Computed values

Task: estimate the diffusion Monte Carlo on cohesion (with LDA's fixed nodes, against r²SCAN+rVV10) result for Be11CAs6 (R3).
Answer: cohesive energy correction ΔE_coh from diffusion quantum Monte Carlo -0.40 eV atom⁻¹

Task: estimate the r²SCAN result for CePt4Be4 (P42/nmc).
Answer: mean atomic volume 14.0 Å^3/atom

Task: estimate the PBE result for kagome Fe3Sn2.
Answer: net spin moment 1.23 μ_B/atom
Experimentally, it has a net moment of 1.18 μB/atom (roughly, at 5 K).

Task: estimate the r²SCAN result for NaZn2InTe4 (R-3m).
Answer: formation energy -0.61 eV atom⁻¹